First-principles data

compound & symmetry & experiment & functional & average volume per atom [Å³/atom] \\
\hline
erbium oxysulfide & P-3m1 & - & r²SCAN & 15.8 \\
Y2Si2O7 & Cm & Y2Si2O7 (C2/m): volume = 12.92 Å³/atom (280 K, diffraction) & r²SCAN & 13.7 \\
radium telluride & Fm-3m & - & r²SCAN & 47.9 \\
CaO2 & I41/acd & - & r²SCAN+rVV10 & 12.5 \\
barium perrhenate & I-4 & - & r²SCAN & 18.4 \\
GeO6Sn2 & P42/mnm & - & r²SCAN & 11.1 \\
B3NO9Si3 & P-6c2 & - & r²SCAN & 11.2 \\
SrZn3Al2 & P6/mmm & - & r²SCAN & 19.0 \\
NaPtRhO4 (sodium platinum rhodium oxide) & Pmmn & - & r²SCAN & 12.9 \\
intermetallic TaPdPt2 & I4/mmm & - & r²SCAN & 15.4 \\
intermetallic Ta2Ru4ZnSn & I41/amd & - & HSE & 15.1 \\
KMn4O8 (potassium manganese oxide) & Cm & - & r²SCAN & 10.7 \\
hexagonal BTO & - & volume = 13.21 Å³/atom (296 K, diffraction) & r²SCANh & 13.1 \\
NaSc3S4 (sodium scandium sulfide) & P63mc & - & r²SCAN+rVV10 & 18.7 \\
Li16Hf8WMo7O48 & R3 & - & r²SCAN+U & 10.6 \\
As4Cs4Li2NiW & I222 & - & r²SCAN+rVV10 & 27.3 \\
Li13I17 (lithium iodide) & Fmm2 & - & r²SCAN+D4 & 30.0 \\
Tl4TiSnO6 & P21/c & - & r²SCAN+U & 17.0 \\
HfTaW2C (hafnium tantalum tungsten carbide) & P4/mmm & - & r²SCAN & 15.4 \\
Rb3Sb2Br9 & P-3c1 & Rb3Sb2Br9 (P-3m1): volume = 37.89 Å³/atom (diffraction) & r²SCAN+rVV10 & 35.7 \\
SmBi3O6 (samarium bismuth oxide) & R3 & - & r²SCAN & 16.2 \\
B2BeS4 & I-4 & - & r²SCAN & 14.2 \\
InSe3Si & C2/m & - & r²SCAN+rVV10 & 25.1 \\
Rh3Ge2 & Pnma & - & r²SCAN & 15.2 \\